First-principles data

rock salt InP
functional: RPBE
remark: without LO-TO splitting
highest phonon wavenumber at q = 0 (without LO–TO splitting): 139 cm^-1
measured: InP (zinc blende (B3), F-43m): highest zone-centre phonon 306.9 cm⁻¹ (confocal micro-Raman)